formula; symmetry; system; theory; remark; top zone-centre optical mode [cm^-1]; expt.
tetragonal CuAuZnGeSe4; No. 82; -; r2SCAN meta-GGA; without LO-TO splitting; 244; -
rhombohedral titanium niobium carbide TiNbC; No. 160; -; HSE06 hybrid DFT; without LO-TO splitting; 681; -
LiAuH2; R-3m; -; PET-MAD-S 1.6 (machine-learned potential); without LO-TO splitting; 2044; -
rhombohedral lanthanum yttrium oxide LaYO2; No. 166; -; DFT (PBEsol); without LO-TO splitting; 567; -
rhombohedral Bi; R-3m; +1.6% biaxial strain in the (11-20) plane, other dimensions held; HSE06 hybrid DFT; without LO-TO splitting; 116; unstrained Bi (rhombohedral (A7), R-3m): highest zone-centre phonon 98 cm⁻¹ (Raman)
InAlPSb; R3m; -; DFT (PBEsol); without LO-TO splitting; 336; -
rhombohedral Ga2Al2PAs3; No. 160; -; r2SCAN meta-GGA; without LO-TO splitting; 386; -
orthorhombic AcAg2BS4; No. 23; under uniaxial strain of -3.6% in the [100] direction, other dimensions fixed; r2SCAN meta-GGA; without LO-TO splitting; 643; -